orthorhombic GeSi9Sn2 (No. 42) by PET-MAD-S 1.6 (machine-learned potential) → bulk modulus B 71 GPa
ScIn2Al2GaN6 (Cm) by PET-OMat-S (machine-learned potential) → bulk modulus B 149 GPa
AlInGa2S6 (R3) by PET-OMat-S (machine-learned potential) → bulk modulus B 80 GPa
monoclinic Fe3Ni4 (No. 12) by EAM (force field) → bulk modulus B 225 GPa
monoclinic Hf2N2Ti (No. 10) by PET-MAD-S 1.6 (machine-learned potential) → bulk modulus B 185 GPa
orthorhombic AlAsGaSb (No. 25) by PBE → bulk modulus B 54 GPa
monoclinic NbO4Y (No. 4) by MACE-MPA-0 (machine-learned potential) → bulk modulus B 129 GPa
rhombohedral ordered Mg0.5Zn0.5Se (No. 160) by MACE-MPA-0+D3(BJ) (machine-learned potential) → bulk modulus B 56 GPa
orthorhombic Ag5PS4 (No. 36) by SevenNet-0 (machine-learned potential) → bulk modulus B 19 GPa
orthorhombic BaO6SnSrTi (No. 25) by MACE-MPA-0 (machine-learned potential) → bulk modulus B 124 GPa
AlSb (F-43m) by PBE+D3(BJ) → bulk modulus B 55 GPa; vs observed: bulk modulus 59.2 GPa
monoclinic AlB3Ga2N6 (No. 8) by PBEsol → bulk modulus B 248 GPa
orthorhombic ordered Si0.5Ge0.5 (No. 51) by r2SCAN → bulk modulus B 84 GPa
AgInTe2 (I-42d) by r2SCAN → bulk modulus B 41 GPa; vs observed: bulk modulus 34.01 GPa (powder)
monoclinic S6SeTeZn8 (No. 8) by SevenNet-l3i5+D3(BJ) (machine-learned potential) → bulk modulus B 69 GPa
defect stannite HgIn2Te4 by PET-OMAD-S (machine-learned potential) → bulk modulus B 28 GPa; vs observed: bulk modulus 29.9 GPa (defect stannite, single crystal, 77 K, ultrasonic)